{"formula": "monoclinic AsB3NP", "sg": "Cm", "case": "(0 1 0)-oriented surface, d_slab = 5.9 Å", "xc": "r²SCAN+D4", "VBM depth below vacuum [eV]": 5.83}
{"formula": "trigonal Ga3N2P", "sg": "P3m1", "case": "(11-20)-oriented surface, d_slab = 10.2 Å", "xc": "r²SCAN+D3(BJ)-ATM", "VBM depth below vacuum [eV]": 4.80}
{"formula": "Pb4S3Se", "sg": "Pmmn", "case": "(100) surface, 8.4 Å film", "xc": "r2SCAN", "VBM depth below vacuum [eV]": 4.73}
{"formula": "rhombohedral As3Ga4InN2", "sg": "R3m", "case": "(11-20)-oriented surface, d_slab = 3.7 Å", "xc": "PBEsol", "VBM depth below vacuum [eV]": 5.46}
{"formula": "MgCuAs", "sg": "P3m1", "case": "(11-20) surface, 8.2 Å film", "xc": "HSE03", "VBM depth below vacuum [eV]": 4.61}
{"formula": "Sr2AuSb", "sg": "Fm-3m", "case": "(110) surface, 5.5 Å film", "xc": "HISS+SOC", "VBM depth below vacuum [eV]": 3.30}
{"formula": "monoclinic BrCl2LiMg", "sg": "P21/m", "case": "(0 0 1)-oriented surface, d_slab = 9.0 Å", "xc": "HISS+SOC", "VBM depth below vacuum [eV]": 8.92}
{"formula": "monoclinic Ge2STe", "sg": "P21/m", "case": "(1 1 0)-oriented surface, d_slab = 9.9 Å", "xc": "HSE06", "VBM depth below vacuum [eV]": 5.35}
{"formula": "trigonal HKNaP", "sg": "P3m1", "case": "(11-20)-oriented surface, d_slab = 12.4 Å", "xc": "TM", "VBM depth below vacuum [eV]": 2.68}
{"formula": "orthorhombic BrClO2Sc2", "sg": "Pmm2", "case": "sheet, number of layers: 2", "xc": "HSE06+D3", "remark": "doubtful", "VBM depth below vacuum [eV]": 8.23}
{"formula": "orthorhombic GdLiO2", "sg": "Pnma", "case": "(0 0 1)-oriented surface, d_slab = 7.9 Å", "xc": "r2SCAN", "VBM depth below vacuum [eV]": 4.50}
{"formula": "rhombohedral F6FrNb", "sg": "R-3", "case": "(11-20)-oriented surface, d_slab = 12.2 Å", "xc": "PBEsol", "VBM depth below vacuum [eV]": 9.38}
{"formula": "monoclinic Ga5In3S4Se4", "sg": "Pm", "case": "sheet, 1-layer slab", "xc": "r²SCAN+D3(BJ)", "remark": "doubtful", "VBM depth below vacuum [eV]": 6.13}
{"formula": "orthorhombic Br3Cs", "sg": "Pnma", "case": "(0 1 0)-oriented surface, d_slab = 13.1 Å", "xc": "HISS", "VBM depth below vacuum [eV]": 7.36}
{"formula": "monoclinic Ga3In3SeTe5", "sg": "Cm", "case": "sheet, 1-layer slab", "xc": "r²SCAN+D4", "remark": "doubtful", "VBM depth below vacuum [eV]": 5.31}
{"formula": "rhombohedral BeHgS4Zn2", "sg": "R3m", "case": "(11-20)-oriented surface, d_slab = 7.5 Å", "xc": "r2SCAN", "VBM depth below vacuum [eV]": 6.22}
{"formula": "trigonal Ga2SeTe", "sg": "P3m1", "case": "sheet, number of layers: 2", "xc": "MS2", "remark": "doubtful: the run may have ended in a false, metastable or unconverged electronic or spin state", "VBM depth below vacuum [eV]": 4.98}
{"formula": "LiCrBr4", "case": "sheet", "xc": "optPBE-vdW", "VBM depth below vacuum [eV]": 6.39}
{"formula": "orthorhombic BrF2K3", "sg": "Immm", "case": "(1 0 0)-oriented surface, d_slab = 6.4 Å", "xc": "r²SCAN+SOC", "VBM depth below vacuum [eV]": 4.84}
{"formula": "ZrS2", "sg": "P21/m", "case": "(100) surface, 14.4 Å film", "xc": "EV93", "VBM depth below vacuum [eV]": 5.72, "expt.": "ZrS2 (P-3m1): ionisation energy 6.9 eV (single crystal, (001) face, photoemission threshold)"}
{"formula": "CdCl2", "sg": "R-3m", "case": "sheet, 2 layers", "xc": "r²SCAN+D3(BJ)", "VBM depth below vacuum [eV]": 8.35}
{"formula": "rhombohedral AgO2Tl", "sg": "R-3m", "case": "(11-20)-oriented surface, d_slab = 6.9 Å", "xc": "r2SCAN", "VBM depth below vacuum [eV]": 5.39}
{"formula": "Hf2Sn3Se10", "sg": "C2/m", "case": "sheet, 1 layer", "xc": "HSE06+D3(BJ)", "VBM depth below vacuum [eV]": 6.38}
{"formula": "NaFeO6I", "sg": "P312", "case": "(11-20) surface, 7.5 Å film", "xc": "r²SCAN+rVV10", "VBM depth below vacuum [eV]": 7.04}
{"formula": "trigonal Cl6CsInMn", "sg": "P312", "case": "(11-20)-oriented surface, d_slab = 9.8 Å", "xc": "r2SCAN", "VBM depth below vacuum [eV]": 6.33}
{"formula": "orthorhombic Cl3FK2V", "sg": "Immm", "case": "(0 1 0)-oriented surface, d_slab = 4.9 Å", "xc": "r2SCAN", "remark": "not the ground state", "VBM depth below vacuum [eV]": 3.39}
{"formula": "Ga2SeS", "sg": "Cm", "case": "sheet, 2 layers", "xc": "vdW-DF-cx", "remark": "doubtful", "VBM depth below vacuum [eV]": 5.56}
{"formula": "monoclinic Fe2O7P2", "sg": "C2/m", "case": "(0 1 0)-oriented surface, d_slab = 4.0 Å", "xc": "r2SCAN", "VBM depth below vacuum [eV]": 4.73}
{"formula": "F6GaNb", "case": "(001) film, around 13 Å in thickness, indices relative to the ordered structure's axes, outermost F exchanged for Cl", "xc": "HSE06", "VBM depth below vacuum [eV]": 7.78}
{"formula": "Cu2SnS3", "case": "(010) film, about 11 Å thick (on the ordered crystal's own axes), with Se for the outermost S", "xc": "MS0", "VBM depth below vacuum [eV]": 4.52}
{"formula": "tetragonal As4BeSn2Zn", "sg": "I-4", "case": "(1 0 0)-oriented surface, d_slab = 8.6 Å", "xc": "HSE06", "VBM depth below vacuum [eV]": 5.06}
{"formula": "triclinic Mg2O7Ta2", "sg": "P-1", "case": "(0 1 0)-oriented surface, d_slab = 15.4 Å", "xc": "HSE06", "VBM depth below vacuum [eV]": 7.81}